compound & space group & case & method & average volume per atom [Å^3/atom] & observed \\
\hline
Hf₃P₂Se₂S & Amm2, orthorhombic & - & DFT-PBE & 20.4 & - \\
β-quartz GeO₂ & - & at 4 GPa & MS2 & 16.2 & GeO2 (P42/mnm) at ambient pressure: volume 9.22 Å³/atom (diffraction) \\
Al₂RuB₆ & R3̄m, rhombohedral & R-3m order with 42% unlike pairs & PET-OMAD-S (machine-learned potential) & 8.4 & - \\
YAl2N3 & P-3m1 & - & PET-MAD-S 1.6+D3(BJ) (machine-learned potential) & 12.4 & - \\
VWS₄ & P6̄m2, hexagonal & -2% biaxial strain in the (0001) plane & PBE+D3(BJ) & 16.4 & - \\
Al₂BiLaO₆ & R32, rhombohedral & - & MACE-MPA-0 (machine-learned potential) & 11.2 & - \\
Sc2InAl3N6 & Cm & - & DFT-r2SCAN & 10.2 & - \\
Co₂OS & P6̄m2, hexagonal & at 5 GPa & PET-OMat-S (machine-learned potential) & 11.9 & - \\
ScIn₂Cu₃O₆ & P3̄m1, trigonal & - & MACE-MPA-0 (machine-learned potential) & 13.9 & - \\
2H-GaP & - & -1.2% uniaxial strain along [11-20] & rVV10 & 21.0 & unstrained GaP (F-43m): volume 20.24 Å³/atom (diffraction) \\
TaRu & P4/mmm & +3.6% uniaxial strain along [100] & DFT-PBE & 16.1 & unstrained TaRu (P4/mmm): volume 15.96 Å³/atom (diffraction) \\
HgS & P3₁21, trigonal & at 4 GPa & DFT-PBEsol & 19.5 & HgS (P3221) at ambient pressure: volume 23.55 Å³/atom (diffraction) \\
SnHfPb₂O₆ & Pmm2, orthorhombic & - & DFT-PBEsol & 13.9 & - \\
Fe₂LaSi₂ & I4/mmm, tetragonal & - & DFT-PBE & 16.3 & - \\
TiWO5 & Amm2 & - & PBEsol+U & 13.0 & - \\
K4HgCS & R3m & - & DFT-PBE & 30.5 & - \\